DFT results

Compound & Space group & System & Theory & Calculated band gap [eV] & observed \\
\hline
Hf$_3$SSe$_2$Te$_3$ & P3m1, #156 & (0001) biaxial strain, ε = -1.6% & HSE & 0.00 & - \\
Ti$_2$NiSi$_2$ & P4/mbm, #127 & - & HSE12+SOC & 0.00 & - \\
Sc$_6$Zr$_3$SO$_2$ & C2/m, #12 & [001], [010] shear strain component = +2.25% & HSE & 0.00 & - \\
delta-GaSe & - & [1$\bar{1}$00], [11$\bar{2}$0] shear strain component = +1.5% & HSE06+D3(BJ) & 1.85 & GaSe (P63mc): band gap = 3.5 eV (film, 1 layer, 77 K, scanning tunnelling spectroscopy) \\
PbGeSeO6 & P312 & -1.5% uniaxial strain along [0001] & HSE & 3.23 & - \\
ordered Na$_{0.5}$Li$_{0.5}$CaI$_3$ & R3, #146 & - & HSEsol & 4.88 & - \\
NaGaSbH & P6$_3$mc, #186 & - & DSH & 1.77 & - \\
Ba2Ca4TiO8 & I4/mmm & on the lattice of Ba2Sr4TiO8 & HSE & 4.00 & - \\
CsBe$_4$As$_3$ & P4/mmm, #123 & - & LDA (VWN) & 0.49 & - \\
ordered NaMg$_{0.5}$Hg$_{0.5}$F$_3$ & R3, #146 & R3 ordered phase, 100% dissimilar pairs & B3LYP & 5.20 & - \\
Ca$_2$BiNbO$_6$ & C2/m, #12 & -1% uniaxial deformation along [010] & HSE & 2.95 & - \\
CuPN$_2$ & I$\bar{4}$2d, #122 & - & HSE & 3.36 & - \\
Au2Ag6Bi & Immm & at 6 GPa & HSE & 0.00 & - \\
cubic double perovskite Sr$_2$AlNbO$_6$ & - & - & r²SCAN & 3.50 & - \\
MgGeTeO6 & P312 & on the lattice of CdGeTeO6 & HSE & 4.23 & - \\
15R-ZnS & - & +0.75% uniaxial deformation along [0001] & HSE & 3.30 & unstrained ZnS (cubic, F-43m): band gap = 3.68 eV (298 K) \\
Nb$_2$WReSe$_8$ & Pmm2, #25 & - & HSE & 0.00 & - \\
Sc8In2AlGa & Imm2 & +4.5% biaxial strain in the (100) plane, other dimensions held & HSE & 0.00 & - \\
Ga$_6$NSb$_5$ & P3m1, #156 & - & HSE & 0.00 & - \\
Co$_5$Ni$_3$Pt$_2$ & Amm2, #38 & [010], [001] shear strain component = +6.75% & HSEsol & 0.00 & - \\
BeHg$_4$Te$_5$ & I$\bar{4}$, #82 & +2.4% (001) biaxial strain, out-of-plane dimension fixed & HSEsol & 0.35 & - \\
Sb$_3$Te$_3$O & P6$_3$/m, #176 & - & HSE & 0.00 & - \\
K$_2$TlPO$_4$ & Imm2, #44 & (001) biaxial strain, ε = +0.75% & r²SCAN+D3(BJ) & 4.21 & - \\
Cd$_2$SnZn$_2$Te$_5$ & Cc, #9 & - & DSH & 1.64 & - \\